We ran DFT (r2SCAN) on ordered Hf0.4Zr0.6Ge in Pnma and found that its formation enthalpy is -0.80 eV per atom. We ran DFT (r2SCAN) on Ta4Os4Ir4Zn3Al in P-43m and found that its average volume per atom is 14.8 Å3/atom. When SrCa6Ir in C2/c is calculated with DFT (r2SCAN), the B_0 is 16 GPa. We ran band alignment in G0W0 (on r2SCAN's bands) on the (100) surface of AgHg2BS4 in Pmn21 (remark: edges about 0.4 eV higher on a face of like energy) and found that its ionization energy (G0W0) is 6.72 eV and its E_vac − E_CBM (G0W0, most stable face) is 5.01 eV. When Ga4Al2O9 in C2/m is calculated with hybrid DFT (HSE06), the theoretical energy gap is 4.73 eV. When the (100) surface of cristobalite-type BAsO4 in I-4 is calculated with DFT (r2SCAN), the ionization potential is 9.03 eV. When Tc2P in Pnma is calculated with DFT (r2SCAN), the B_0 is 271 GPa. We ran DFT (r2SCAN) on the (10-11) YCo3GeB surface in P6/mmm and found that its work function φ is 3.92 eV. When NbNi6Al in Pm-3m is calculated with DFT (r2SCAN), the density is 8.53 g/cm³, the energy relative to competing phases is 10 meV per atom, the cohesive energy of the solid is 5.10 eV per atom and the density of states at the Fermi level is 0.15 per eV per atom. When Ti5GeSb3 in P63/mcm is calculated with DFT (PBEsol), the magnetic moment is 0.00 μB/atom. When Ni20Pt4Ge22BAs in P1 is calculated with DFT (r2SCAN), the density is 9.19 g/cm³, the energy relative to competing phases is 43 meV per atom, the cohesive energy of the solid is 4.64 eV per atom and the density of states at the Fermi level is 0.30 per eV per atom. When Mg4TiPd5 in Cmmm is calculated with DFT (r2SCAN), the formation enthalpy is -0.68 eV per atom. We ran DFT (r2SCAN) on the (107) TiV2Tc2 surface in I4/mmm and found that its work function φ is 4.38 eV. When Mg7Ta6O15 in Pm-3n is calculated with DFT (r2SCAN), the magnetic moment is 0.00 μB/atom. We ran r2SCANh on BeGeP2 in I-42d and found that its average volume per atom is 17.4 Å3/atom. We ran hybrid DFT (HSE06) on (NH4)3MgZn4In2F15 in C2 and found that its theoretical minimum direct band gap is 4.80 eV and its theoretical band-gap energy (incl. SOC) is 4.74 eV. When Al4Nb3O14 in P-1 is calculated with DFT (r2SCAN), the formation enthalpy is -2.97 eV per atom. When CsWMoO6F in P1 is calculated with r2SCAN+rVV10, the formation enthalpy is -2.42 eV per atom. We ran the study of a defect in HSE06 (with r2SCAN's lattice and size correction) on an interstitial H atom (H_i) in Pb4TiO6 in Cc and found that its acceptor transition level of the defect above the valence band maximum (HSE06) is 2.54 eV, its deepest defect energy level above the VBM or below the CBM, whichever is closer (DFT-HSE06) is 0.80 eV, its HSE06 donor level of H_i below the conduction band minimum is 0.80 eV and its HSE06 defect formation energy of interstitial hydrogen in the +1 charge state (Fermi level at the VBM, H2 gas reservoir) is -1.47 eV. We ran DFT (r2SCAN) on the (10-10) surface of ZrTaC2 in P63/mmc and found that its surface energy γ is 2.34 J m⁻². We ran DFT (r2SCAN) on HgZnO2 in R-3m and found that its density is 9.20 g/cm³, its energy relative to competing phases is 58 meV per atom and its cohesive energy of the solid is 2.87 eV per atom. We ran DFT (r2SCAN) on CsHf2N3 in R3m and found that its density is 9.58 g/cm³, its energy relative to competing phases is 30 meV per atom and its cohesive energy of the solid is 6.08 eV per atom. When Tc3Si in C2/m is calculated with DFT (r2SCAN), the magnetic moment is 0.00 μB/atom. We ran DFT (r2SCAN) on CeCmO4 in I41/amd and found that its average volume per atom is 13.2 Å3/atom. We ran DFT (r2SCAN) on ordered CuGa0.5Al0.5O2 in P-3m1 and found that its formation enthalpy is -1.89 eV per atom. When Ir2CuB2 in P-3m1 is calculated with DFT (r2SCAN), the rigidity modulus is 59 GPa and the Young's modulus is 162 GPa. We ran r2SCAN+rVV10 on Al2VTe4 in P-3m1 and found that its B_0 is 31 GPa. We ran r2SCAN+rVV10 on silver in R-3m and found that its formation enthalpy is 0.00 eV per atom. When Sm2AlCrO6 in P21/c (pH: 7) is calculated with a Pourbaix diagram (r2SCAN+U, with tabulated energies of ions and oxides), the Pourbaix decomposition energy at pH 7 and 0 V is 0.06 eV per atom, the dissolved plus gaseous atom fraction on an O- and H-free basis (pH = 7, E = 0 V) is 50 % and the Pilling–Bedworth ratio for the O-containing solids formed at pH 7 and 0 V is 0.7. We ran DFT (r2SCAN) on CaNi3ZnC in P6/mmm and found that its average volume per atom is 12.6 Å3/atom. When AgBiS2 in Fd-3m is calculated with r2SCAN+rVV10, the density is 7.20 g/cm³, the energy relative to competing phases is 5 meV per atom and the cohesive energy of the solid is 3.29 eV per atom. Experiment gives AgBiS2 (matildite, P-3m1) a density of 6.9 g/cm³ (measured density). When CaPr2Y2Pt2Bi in I-42m is calculated with DFT (r2SCAN), the formation enthalpy is -0.98 eV per atom.